MACE-MPA-0+D3(BJ) (machine-learned potential) predicts that Ba₂SrTi₃O₉ (Amm2, orthorhombic) ((001) plane strained biaxially by -1.2%) has an atomic volume of 12.5 A^3/atom.

PBE predicts that SnSi₅C₆ (P3m1, trigonal) has a formation energy from the elements of 0.00 eV per atom.

HSE06@PBE predicts that Pb₂BiNbO₆ (Amm2, orthorhombic) has a calculated band gap of 2.81 eV.

GFN1-xTB (tight binding) gives ordered Ge₀.₇₅Sn₀.₂₅ (R3m, rhombohedral) (uniaxially strained by +3% along [112̄0]) an atomic volume of 26.4 A^3/atom.

PBEsol predicts that Mn2FeNi (P4/mmm) has an atomic volume of 11.2 A^3/atom.

PBE gives ZrNb₂N₃ (I4/mmm, tetragonal) a cell length a of 3.166 Å, a c of 13.50 Å, a ρ_calc of 7.827 g/cm³ and a mean nearest-neighbor separation of 2.195 Å.

PBEsol predicts that ordered Ga₀.₅Al₀.₅Sb (P4̄m2, tetragonal) has an elastic stiffness coefficient c33 of 81.83 GPa, an elastic stiffness coefficient c44 of 38.11 GPa, a ν_VRH of 0.264, a Vickers hardness (empirical model) of 4.556 GPa, a longitudinal sound velocity vl (polycrystalline) of 4.381 km/s and a speed of sound (shear waves, polycrystal) of 2.482 km/s. In the lab, Ga0.5Al0.5Sb (alloy, F-43m) shows a Knoop hardness of 3.29 GPa (polycrystal).

MACE-MPA-0 (machine-learned potential) predicts that VMo₂CrN₄ (P6̄m2, hexagonal) has a formation energy from the elements of -0.56 eV per atom.

GFN1-xTB (tight binding) gives willemite-II Si₃N₄ (ε_biax = +1% in the (111) plane, all other strains zero) (remark: doubtful) a hole effective mass mh* harmonically averaged over directions of 2.265 m0.

PET-MAD-S 1.6 (machine-learned potential) gives PtCoOSe (R3m, rhombohedral) (remark: without LO-TO splitting) a highest optical phonon frequency at Γ of 623 cm⁻¹.

LDA (VWN) gives Zr₄WC₅ (R3̄m, rhombohedral) an electronic density of states near the Fermi level (within about 0.2 eV) of 0.245 states/eV per atom.

GFN1-xTB (tight binding) gives SnSi5Ge6 (Pm) (+0.8% uniaxial strain along [100]) (remark: doubtful: the gap is so narrow that the bands may be inverted) a hole effective mass mh* harmonically averaged over directions of 0.156 m0.

PBEsol predicts that ordered Ga₀.₅Al₀.₅P₀.₇₅As₀.₂₅ (Pm, monoclinic) has a hole effective mass mh* harmonically averaged over directions of 0.222 m0.

revPBE predicts that NiCuAl2 (P4/mmm) (+1% uniaxial strain along [001]) has an electronic density of states near the Fermi level (within about 0.2 eV) of 0.229 states/eV per atom, an average electron speed at the Fermi level of 9.097 10⁵ m/s, a total energy per atom referenced to zero strain of 0.317 meV/atom and a uniaxial stress σ (positive in tension) of 0.883 GPa.

GW (G0W0 from PBE) predicts that ordered Cd₀.₅Zn₀.₅F₂ (Cmmm, orthorhombic) has a calculated smallest direct gap of 6.109 eV.

SevenNet-0 (machine-learned potential) predicts that CdZnSnO₄ (Pmma, orthorhombic) (remark: without LO-TO splitting) has a highest optical phonon frequency at Γ of 632 cm⁻¹.

PBEsol gives Y₂GeTiO₆ (R32, rhombohedral) a hole effective mass mh* harmonically averaged over directions of 2.409 m0.

PET-OMat-S (machine-learned potential) predicts that ordered Ga₀.₅In₁.₅O₃ (Pm, monoclinic) (uniaxially strained by +1% along [100]) has a total energy per atom referenced to zero strain of 0.615 meV/atom and a uniaxial stress σ (positive in tension) of 1.525 GPa.

PBE predicts that a 2D sheet of ordered InTe₀.₅Se₀.₃₇₅S₀.₁₂₅ has a hole effective mass mh* harmonically averaged over directions of 0.230 m0.

PBE predicts that HfSn₃Se₈ (I4̄2m, tetragonal) has an atomic volume of 26.7 A^3/atom.

MACE-MPA-0 (machine-learned potential) predicts that YSc₂In₂N₅ (R3m, rhombohedral) has an elastic stiffness coefficient c44 of 91.20 GPa, a ν_VRH of 0.242, a longitudinal sound velocity vl (polycrystalline) of 7.063 km/s, a speed of sound (shear waves, polycrystal) of 4.123 km/s and a Debye characteristic temperature from elastic data of 581.9 K.

PBEsol gives Cs2SeBr6 (Fm-3m) (+1% biaxial strain in the (001) plane, other dimensions held) (remark: without LO-TO splitting) a highest optical phonon frequency at Γ of 217 cm⁻¹.

HSE06 gives a 2D sheet of HfS₂ (in-plane uniaxial ε = +3%, ⊥ shortest lattice translation) a calculated band gap of 2.03 eV.

PBEsol gives HfTi₂NbSi₈ (Amm2, orthorhombic) ((001) plane strained biaxially by +4.5%) an atomic volume of 15.4 A^3/atom.

LDA predicts that CuGaSeTe (I2₁2₁2₁, orthorhombic) (ε_biax = +3% in the (001) plane, all other strains zero) has a calculated band gap of 0.00 eV. Experimentally, CuGaSeTe (I-42d) has a band gap of 1.4 eV (film, optical transmittance and reflectance).

PET-OMAD-S (machine-learned potential) gives SiGe₂ (Pnnm, orthorhombic) (remark: doubtful: it relaxed to a cell whose proportions differ from the given one's by over 8%) a formation energy from the elements of 0.24 eV per atom.

PBE gives a 2D sheet of ordered W₀.₅Mo₀.₅S₂ (under an in-plane biaxial strain of +1.5%) an IP of 5.75 eV.

PET-MAD-S 1.6 (machine-learned potential) predicts that ordered ZnGe₀.₅Si₀.₅N₂ (Pc, monoclinic) ((010) plane strained biaxially by -3%) has a total energy per atom referenced to zero strain of 25.90 meV/atom and a mean in-plane normal stress in the tension-positive convention of -13.11 GPa.

GLLB-SC predicts that Tl3PBr6 (Fm-3m) (at 1 GPa) has a calculated band gap of 0.85 eV.

MACE-MPA-0 (machine-learned potential) predicts that SnSi₄C₇ (P6̄, hexagonal) (remark: doubtful: it includes the strain energy of another functional's geometry) has a formation energy from the elements of 0.61 eV per atom.

PBE+D3(BJ) predicts that ordered WSe₀.₅Te₁.₅ (P3m1, trigonal) ((0001) plane strained biaxially by -1.6%) has an atomic volume of 22.5 A^3/atom.

vdW-DF-cx predicts that ordered Mg₀.₂Cd₀.₈Se (I4̄m2, tetragonal) (uniaxially strained by -1% along [110]) has an atomic volume of 28.4 A^3/atom.